DFT results

| Compound | Space group | Case | Functional | Remark | Workfunction [eV] | experiment |
|---|---|---|---|---|---|---|
| tetragonal FeLiP (100) | P4/nmm, #129 | 7.3 Å slab | GGA-PBE | doubtful | 4.23 | - |
| orthorhombic Ru2TaScSi2 (100) | Pmn21, #31 | 8.0 Å slab | GGA-PBE | - | 4.34 | - |
| MnFe2CoNi2 | P2/m | (001) surface, 18.3 Å film | GGA-PBE | - | 4.77 | - |
| alpha-AgF2 | Pbca, #61 | atomically thin sheet, 1 ML | PBE+D3 | - | 7.43 | - |
| monoclinic ordered CoGe0.5Si0.5 (100) | C2/m, #12 | 11.6 Å slab | GGA-PBE | - | 4.46 | - |
| orthorhombic AlHf3N (110) | Cmcm, #63 | 12.6 Å slab | RPBE | - | 2.78 | - |
| CoNiCu | P3m1 | (11-20) surface, 6.2 Å film | r²SCAN | - | 4.41 | - |
| 1T-TaS2 | - | atomically thin sheet, 1 ML | optB88-vdW | - | 5.33 | TaS2 (P-3m1): work function = 5.2 eV |
| TiTaAl4 | Amm2 | (010) surface, 7.7 Å film | LDA | - | 4.55 | - |
| trigonal PtTe2 (10-10) | P-3m1, #164 | 10.5 Å slab | LDA | - | 5.08 | PtTe2 (1T, P-3m1): work function = 4.65 eV (single crystal, (001) face, ultraviolet photoelectron spectroscopy) |
| cubic GaAuLi2 (110) | F-43m, #216 | 8.7 Å slab | optB88-vdW | - | 4.06 | - |
| Pt3Se4Te2 | P3m1 | sheet, 2 layers | PBE+D3(BJ) | doubtful | 5.19 | - |